First-principles data

Q: What does r2SCAN give for CdAlAsSe (R3m)?
A: The K0 is 63 GPa.

Task: estimate the r2SCAN result for Na4ReN3 (Cc).
Answer: K0 45 GPa

Q: What does r2SCAN give for PmCu (Cmcm, #63)?
A: The K0 is 62 GPa.

Task: estimate the r2SCAN+rVV10 result for NaGdCl4 (P-1, #2).
Answer: K0 25 GPa

Q: What does r2SCAN give for V2ZnC MAX phase?
A: The K0 is 176 GPa.

Task: estimate the r2SCAN+rVV10 result for monoclinic NaSbS2 (C2/c).
Answer: K0 30 GPa

Task: estimate the r2SCAN result for SrIn2O4 (strontium indate) (Pnma, #62).
Answer: K0 147 GPa

Q: What does r2SCAN give for MgZn2P2 (P-4m2, #115)?
A: The K0 is 69 GPa.

Task: estimate the r2SCAN+U result for Mn3(PO4)2 (manganese(II) orthophosphate) (P2_1/c, #14).
Answer: K0 90 GPa

Q: What does r2SCAN+rVV10 give for Al4SbAs3 (P-43m, #215)?
A: The K0 is 71 GPa.

Q: What does r2SCAN give for Gd2AgTl (Fm-3m, #225)?
A: The K0 is 65 GPa.

Q: What does r2SCAN+rVV10 give for Rb2SnI6 (rubidium hexaiodostannate) (Fm-3m, #225)?
A: The K0 is 14 GPa.

Q: What does r2SCAN give for LiH3As2O7 (C2/m, #12)?
A: The K0 is 43 GPa.

Experimentally, MnB2 (P6/mmm) has a bulk modulus of 169.9 GPa (powder, X-ray diffraction in a diamond anvil cell).
Q: What does r2SCAN give for AlB2-type manganese diboride (P6/mmm, #191)?
A: The K0 is 196 GPa.

Task: estimate the r2SCAN result for YCuSi (P6_3/mmc, #194).
Answer: K0 101 GPa

Q: What does r2SCAN+rVV10 give for (HPOI3)(AsF6) (Pnma, #62)?
A: The K0 is 13 GPa.